DFT results

DFT (PBEsol) run on triclinic copper(II) tungstate (remark: not the ground state) finished: electronic density of states near the Fermi level (within about 0.4 eV) = 0.209 states/eV per atom, spin polarisation of the electronic states near the Fermi level = -23.79 %, max. atomic spin moment ms = 0.607 μ_B [observed: ordered moment = 0.67 μB (triclinic cuproscheelite, for Cu)]
r²SCAN-L run on orthorhombic ZrPt4Hg2Au2 (Imm2, No. 44) finished: electronic density of states near the Fermi level (within about 0.4 eV) = 0.531 states/eV per atom